DFT results

Compound, Space group, expt., Theory, Result
ordered MnSe0.4S0.6, No. 166, -, r2SCAN+rVV10, volume per atom 18 Å^3/atom
Ti3Co6Ge2As, I4/mmm, -, DFT-r2SCAN, magnetic moment per atom 0.6 μB per atom
CsFeF3, No. 194, -, DFT-PBE, formation enthalpy -2.3 eV atom⁻¹
CsNbI6, No. 15, -, DFT-HSE06, calculated band gap 1.2 eV
Sb2O3 (antimony trioxide), No. 40, "Sb4O6 (phase not stated): formation enthalpy -1441 kJ/mol, or -1.493 eV/atom (298.15 K)", r2SCAN+rVV10, formation enthalpy -1.4 eV atom⁻¹
BiCdO2I, P4/mmm, "BiCdO2I (alloy, I4/mmm): band gap 2.52 eV (nanostructure, optical absorption edge)", DFT-HSE06, calculated band gap 1.7 eV
V3O2F4, No. 31, -, r2SCAN+rVV10, volumetric mass density 4.31 g/cm3; energy above the lowest-energy combination of other phases -5 meV atom⁻¹; cohesive energy of the solid 5.70 eV atom⁻¹
triclinic copper tungstate, -, -, DFT-r2SCAN, magnetic moment per atom 0.0 μB per atom
NaFeF4, I41/a, -, r2SCAN+U, magnetic moment per atom 0.0 μB per atom
Ra2Ba3Br10, No. 38, -, r2SCAN+rVV10, volume per atom 35 Å^3/atom
MgRh2H5, No. 107, -, DFT-r2SCAN, magnetic moment per atom 0.0 μB per atom
MnCr2S4, Imma, "MnCr2S4 (Fd-3m): ordered moment 4.7 μB (powder, for Mn, 4.2 K, neutron diffraction); MnCr2S4 (spinel, Fd-3m): saturation moment per atom 0.181 μB (4.2 K, at 10 kOe)", DFT-r2SCAN, largest atomic magnetic moment 4.16 μ_B; net magnetization 0.47 T; magnitude of the spin polarization at the Fermi level 100 %; energy gain of the FM state over the most stable alternative spin configuration -6 meV per magnetic atom
CrSe, P4/nmm, CrSe (P63/mmc): volume 17.97 Å³/atom (diffraction), DFT (LDA), volume per atom 18 Å^3/atom
SiO2, I-4, -, DFT-r2SCAN, magnetic moment per atom 0.0 μB per atom
Ni3ZnB2, No. 12, -, DFT-PBE, calculated band gap 0.0 eV
cubic perovskite calcium manganite, -, CaMnO3 (Pnma): ordered moment 2.6 μB (for Mn), r2SCAN+rVV10, largest atomic magnetic moment 2.34 μ_B; net magnetization 0.00 T; energy gain of the FM state over the most stable alternative spin configuration -122 meV per magnetic atom
zabuyelite (Li2CO3), C2/c, "highest zone-centre phonon 1468 cm⁻¹ (powder, ATR infrared spectroscopy)", "PBEsol, harmonic", "PBEsol frequency of the lowest zone-center optical mode (imaginary given as negative) 84 cm-1; PBEsol maximum zone-center phonon frequency without the nonanalytic term 1484 cm-1; lowest cell-doubling zone-boundary phonon frequency from PBEsol (imaginary frequencies given as negative) 65 cm-1; PBEsol frequency of the most unstable phonon mode (negative, or 0 if no mode is unstable) 0 cm-1; maximum phonon frequency (PBEsol) 1609 cm-1; average phonon frequency (PBEsol) 554 cm-1"
Pd5As, No. 12, -, DFT-PBE, formation enthalpy -0.3 eV atom⁻¹
Nb7Rh, No. 200, -, DFT-PBE, formation enthalpy -0.1 eV atom⁻¹
CaLaFeO4, No. 107, -, r2SCAN+U, calculated band gap 2.7 eV
Ruddlesden–Popper cesium tetrachlorocadmate, No. 139, -, DFT-PBE, volumetric mass density 3.49 g/cm3; energy above the lowest-energy combination of other phases -8 meV atom⁻¹; cohesive energy of the solid 2.81 eV atom⁻¹
Ac3Bi2As, No. 164, -, DFT-r2SCAN, formation enthalpy -1.4 eV atom⁻¹
Fe2O3 (ferric oxide), No. 15, "Fe2O3 (hematite, R-3c): density 5.1 g/cm³ (natural mineral)", r2SCAN+U, volumetric mass density 4.85 g/cm3; energy above the lowest-energy combination of other phases 39 meV atom⁻¹
Ni2CrO5, No. 141, -, r2SCAN+U, max. AM spin splitting 0.29 eV; mean altermagnetic band splitting 0.064 eV; energy of the lowest non-altermagnetic order relative to the lowest altermagnetic order 23.0 meV per magnetic atom
Co3Al3Si4, No. 229, -, DFT-PBE, magnetic moment per atom 0.0 μB per atom
NaCaPt2Cd, No. 59, -, DFT-r2SCAN, volume per atom 22 Å^3/atom
SrAlSiN3, No. 9, -, DFT-r2SCAN, formation enthalpy -1.5 eV atom⁻¹
Pb2ZnWO6, R-3, -, DFT-HSE06, volume per atom 13 Å^3/atom
Ba4La2SiTe5, P-3m1, -, r2SCAN+rVV10, formation enthalpy -1.8 eV atom⁻¹
Co2O2(SO4)·2H2O, No. 82, -, r2SCAN+rVV10, volumetric mass density 3.50 g/cm3; energy above the lowest-energy combination of other phases 6 meV atom⁻¹; cohesive energy of the solid 4.28 eV atom⁻¹
RbAu3Sn2, No. 15, -, DFT-r2SCAN, magnetic moment per atom 0.0 μB per atom
LiN3 (lithium azide), No. 12, -, r2SCAN+rVV10, calculated band gap 4.1 eV